DFT (PBE) run on CuAu-ordered GaInSb₂, (001) biaxial strain, ε = +0.5% finished: atomic volume = 33.8 Å³ per atom
PBE0@PBE run on NaHSeO4 in P21/c finished: calculated minimum direct band gap = 6.598 eV
r2SCAN+D3(BJ) run on ZnCdCl₂Br₂ in No. 8, (100) biaxial strain, ε = +1% (remark: doubtful) finished: harmonic mean of the directional hole effective masses = 1.145 m_0
DFT (PBEsol) run on Zn₄SeTe₃ in No. 115 finished: E_form = -0.44 eV per atom
rev-vdW-DF2 run on PbCdO₂ in No. 99 (remark: without LO-TO splitting) finished: highest phonon wavenumber at q = 0 (without LO–TO splitting) = 464 cm^-1
DFT (PBEsol) run on MgCdS2 in R3m, -2% biaxial strain in the (0001) plane finished: CBM effective mass = 0.19 m_0
DFT-LDA run on CoCuAg2 in P4/mmm finished: density of electronic states g(E) within roughly 0.2 eV on either side of the Fermi level = 0.899 states/eV per atom, average electron speed at the Fermi level = 3.200 10⁵ m/s, degree of spin polarisation around EF = -67.58 %, largest single-site spin moment (m_max) = 1.631 μ_B
MACE-MPA-0 (machine-learned potential) run on Fe₃Ru₃La₂Si₄ in No. 10, -0.5% axial strain in the [010] direction finished: strain-induced change in total energy = 0.125 meV per atom, uniaxial stress (tension positive) = -0.469 GPa
r2SCAN meta-GGA run on Al₂Mo₃Ti₃C₄ in No. 156 finished: calculated density = 5.965 g/cc, mean distance to the closest neighbouring atom = 2.219 angstrom, a = 3.032 angstrom, c = 18.65 angstrom, Mo-site bond distance averaged over the first neighbor shell = 2.152 angstrom
DFT (PBEsol) run on MoWGeSi₃ in No. 38, (100) biaxial strain, ε = +0.5% (remark: doubtful) finished: density of electronic states g(E) within roughly 0.2 eV on either side of the Fermi level = 0.111 states/eV per atom
DFT (PBE) run on Mn6SnGeC2 in P4/mmm finished: magnetic moment per atom = 0.58 μ_B/atom [experimental value: MnSn0.166667Ge0.166667C0.333333 (alloy, Pm-3m): saturation moment per atom = 0.144 μB (1.8 K, isothermal magnetization M(H))]
SevenNet-0 (machine-learned potential) run on CdZn₂CaO₄ in No. 6 finished: Hill-averaged shear modulus GH = 21.56 GPa, Young's modulus E in the Hill approximation = 59.43 GPa, isotropic Poisson ratio (VRH) = 0.378, longitudinal sound velocity vl (polycrystalline) = 4.698 km/s, S-wave velocity of the polycrystalline material = 2.078 km/s, θD from elastic constants = 286.8 K